First-principles data

| crystal | space group | theory | remark | result | lab value |
|---|---|---|---|---|---|
| manganese dioxide | Fd-3m, #227 | HSE06 | - | maximum local moment m_max 2.62 μB; saturation magnetization 0.00 T; magnetic energy difference ΔE = E_other − EFM (lowest-energy other order) -5 meV per magnetic atom | MnO2 (rutile, P42/mnm): ordered moment 2.34 μB (for Mn, neutron scattering) |
| VMoCoAgZnSi | P1, #1 | r2SCAN | - | maximum local moment m_max 1.89 μB | - |
| CuCd4O5 | C2/m | r2SCAN+U | the magnetic order is undecided | maximum local moment m_max 0.66 μB; saturation magnetization 0.09 T; magnetic energy difference ΔE = E_other − EFM (lowest-energy other order) 0.0 meV per magnetic atom | - |
| V5SiO8 | F-43m | r2SCAN+U | the magnetic order is undecided | maximum local moment m_max 1.98 μB; saturation magnetization 0.00 T; magnetic energy difference ΔE = E_other − EFM (lowest-energy other order) -167 meV per magnetic atom | - |
| BaGeIrO6 | P312 | r2SCAN | the magnetic order is undecided | maximum local moment m_max 1.08 μB; saturation magnetization 0.00 T | - |
| Li9Fe6Cr(PO4)8 | Pm | r2SCAN+U | the magnetic order is undecided | maximum local moment m_max 3.46 μB; saturation magnetization 0.06 T; magnetic energy difference ΔE = E_other − EFM (lowest-energy other order) -10 meV per magnetic atom | - |
| Mn5PtAs2 | I4/mcm, #140 | r2SCAN+rVV10 | - | maximum local moment m_max 3.95 μB; saturation magnetization 0.00 T; magnitude of the spin polarization at the Fermi level 0.00 %; magnetic energy difference ΔE = E_other − EFM (lowest-energy other order) -93 meV per magnetic atom | - |
| CoNi7 | Fm-3m, #225 | r2SCAN | - | maximum local moment m_max 1.96 μB; saturation magnetization 0.95 T; magnitude of the spin polarization at the Fermi level 72 %; magnetic energy difference ΔE = E_other − EFM (lowest-energy other order) 38 meV per magnetic atom | - |
| YNiCoO4 | Pnma, #62 | r2SCAN+U | - | maximum local moment m_max 2.84 μB; saturation magnetization 0.00 T | - |
| BaFeTe3 | P1, #1 | r2SCAN | - | maximum local moment m_max 2.88 μB; saturation magnetization 0.00 T; magnitude of the spin polarization at the Fermi level 0.00 %; magnetic energy difference ΔE = E_other − EFM (lowest-energy other order) -12 meV per magnetic atom | - |
| La3GdRuI5 | P1, #1 | r2SCAN | the magnetic order is undecided | maximum local moment m_max 7.27 μB; saturation magnetization 0.12 T; magnetic energy difference ΔE = E_other − EFM (lowest-energy other order) -12 meV per magnetic atom | - |
| Mn2IrPd2Cu | P-4m2, #115 | r2SCAN | the magnetic order is undecided | maximum local moment m_max 3.83 μB; saturation magnetization 0.00 T; magnitude of the spin polarization at the Fermi level 0.00 %; magnetic energy difference ΔE = E_other − EFM (lowest-energy other order) -219.3 meV per magnetic atom | - |